Al2TeSe (P3m1)
functional: sX-LDA
calculated band gap: 1.24 eV

Ca4Se3 (R-3m), +1.5% biaxial strain in the (11-20) plane
functional: r2SCAN
c-axis length: 41.43 Å
mass per unit volume: 3.167 g/cc
avg. NN distance r_NN: 2.968 Å
min. Se–1NN distance: 2.965 Å
longest Se bond length in the first coordination shell: 3.001 Å
out-of-plane strain ε_⊥ for the (11-20) orientation: -0.832 %

TiCoIrCu (P4222), in the unit cell of TiCoIrAl
functional: r2SCAN
remark: doubtful
magnetization M: 0.29 Bohr magnetons per atom

Cs2InBiBr6 (Fm-3m), +2% biaxial strain in the (001) plane
functional: r2SCAN
mean atomic volume: 42.6 Å^3/atom

Ag7Cu (C2/m)
functional: EAM (force field)
Θ_D (elastic): 228.2 K

MnPt3Ni12 (P4/mmm)
functional: optB88-vdW
density of states within about 0.4 eV of the Fermi energy: 1.457 states/eV per atom
spin polarization P close to the Fermi level: -36.29 %
maximum local spin moment: 3.271 μ_B

PbMg2O3 (Immm)
functional: mBJ
directionally averaged hole effective mass (harmonic mean): 0.540 m_0

Y2Sc2InN5 (C2/m)
functional: AM05
ΔE vs. Imm2 order: -6.365 meV per atom

YCoZn4 (F-43m)
functional: RPA@r²SCAN
enthalpy of formation: -0.19 eV per atom

Pd7Al (I4/mmm)
functional: SCAN+rVV10
density of states within about 0.2 eV of the Fermi energy: 1.052 states/eV per atom

Ta2Os (P-3m1)
functional: MACE-MPA-0 (machine-learned potential)
remark: without LO-TO splitting
highest-frequency Γ mode without LO–TO splitting: 157 cm^-1

ε-In2S3
functional: r²SCANh
calculated band gap: 1.63 eV
experimental value: In2S3 (I41/amd): band gap 2.12 eV (powder, optical characterisation)

MgZn2O3 (I-4m2), +1% biaxial strain in the (110) plane
functional: PET-OMat-S (machine-learned potential)
ΔE vs. the undeformed cell: 0.906 meV per atom
⟨σ_∥⟩ (tension positive): 1.117 GPa

Sr2V3O8 (C2/m)
functional: SCAN+rVV10
remark: doubtful: it includes the strain energy of another functional's geometry
enthalpy of formation: -3.00 eV per atom

RhIn2 (Fm-3m)
functional: SCAN
density of states within about 0.2 eV of the Fermi energy: 0.497 states/eV per atom
mean Fermi velocity ⟨v_F⟩: 8.762 10⁵ m/s

Co3AuAl4 (P3m1)
functional: LDA
calculated band gap: 0.00 eV